DFT results

## tetragonal WPt3 (No. 139), under 5 GPa pressure
EAM (force field) results
remark: without LO-TO splitting
highest optical phonon frequency at Γ: 163 1/cm

## ZnPdCuSn (I-4m2)
DFT-PBEsol results
remark: without LO-TO splitting
highest optical phonon frequency at Γ: 190 1/cm

## tetragonal TiMoN (No. 129)
DFT (r2SCAN) results
remark: without LO-TO splitting
highest optical phonon frequency at Γ: 619 1/cm

## tetragonal V2NbFe (No. 123)
MACE-MPA-0 (machine-learned potential) results
remark: without LO-TO splitting
highest optical phonon frequency at Γ: 257 1/cm

## monoclinic Mg2La2Ag3AuIn2 (No. 5)
DFT (r2SCAN) results
remark: without LO-TO splitting
highest optical phonon frequency at Γ: 235 1/cm

## SiHF3 (Cmc21)
HSE06+D3 results
remark: without LO-TO splitting
highest optical phonon frequency at Γ: 2407 1/cm

## orthorhombic Si2CN4 (No. 41), +1% (001) biaxial strain
DFT (r2SCAN) results
remark: without LO-TO splitting
highest optical phonon frequency at Γ: 2301 1/cm

## Ta2WCu (Fm-3m)
DFT (r2SCAN) results
remark: without LO-TO splitting
highest optical phonon frequency at Γ: 187 1/cm

## Ru2RhAl3 (Cmmm)
DFT (r2SCAN) results
remark: without LO-TO splitting
highest optical phonon frequency at Γ: 348 1/cm

## Fe2CrCSn (P4/mmm)
DFT (r2SCAN) results
remark: without LO-TO splitting
highest optical phonon frequency at Γ: 583 1/cm

## YHBrI (P63mc), +2% uniaxial strain along [0001]
DFT (LDA) results
remark: without LO-TO splitting
highest optical phonon frequency at Γ: 1081 1/cm

## tetragonal Y2PBi (No. 129)
hybrid DFT (HSE06) results
remark: without LO-TO splitting
highest optical phonon frequency at Γ: 334 1/cm

## Ti4InGeN2 (P-6m2)
DFT-PBEsol results
remark: without LO-TO splitting
highest optical phonon frequency at Γ: 600 1/cm

## tetragonal Sr2InO3Cl (No. 129)
MACE-MPA-0+D3(BJ) (machine-learned potential) results
remark: without LO-TO splitting
highest optical phonon frequency at Γ: 613 1/cm

## tetragonal Ti2NiAu (No. 99)
SevenNet-0 (machine-learned potential) results
remark: without LO-TO splitting
highest optical phonon frequency at Γ: 259 1/cm

## rhombohedral Mg2HfTiO6 (No. 146), under uniaxial strain of +1.5% in the [0001] direction
DFT-PBEsol results
remark: without LO-TO splitting
highest optical phonon frequency at Γ: 756 1/cm

## CdBe4S2Se3 (Imm2), -3% uniaxial strain along [010]
DFT (r2SCAN) results
remark: without LO-TO splitting
highest optical phonon frequency at Γ: 615 1/cm

## trigonal Mn2OSe (No. 156), under 1 GPa pressure
N12 results
remark: without LO-TO splitting
highest optical phonon frequency at Γ: 600 1/cm

## Pb2Cd2S3Te (Cm), +0.8% uniaxial strain along [010]
hybrid DFT (HSE06) results
remark: without LO-TO splitting
highest optical phonon frequency at Γ: 238 1/cm

## orthorhombic AgCNS (Pnnm), -3% biaxial strain in the (001) plane, other dimensions held
DFT (r2SCAN) results
remark: without LO-TO splitting
highest optical phonon frequency at Γ: 2182 1/cm
measured: unstrained AgCNS (C2/c): highest zone-centre phonon = 2150 cm⁻¹ (powder, Raman)

## rhombohedral ordered Sr0.5Ca0.5Cl (No. 166)
DFT-PBEsol results
remark: without LO-TO splitting
highest optical phonon frequency at Γ: 222 1/cm

## rhombohedral Cd2In3AlO8 (No. 166)
DFT-PBEsol results
remark: without LO-TO splitting
highest optical phonon frequency at Γ: 612 1/cm

## hexagonal PbHgSSe (No. 186), under 1 GPa pressure
r2SCAN+rVV10 results
remark: without LO-TO splitting
highest optical phonon frequency at Γ: 219 1/cm

## monoclinic ordered Sn0.125Ge0.125Si0.75 (No. 8)
MACE-MPA-0 (machine-learned potential) results
remark: without LO-TO splitting
highest optical phonon frequency at Γ: 410 1/cm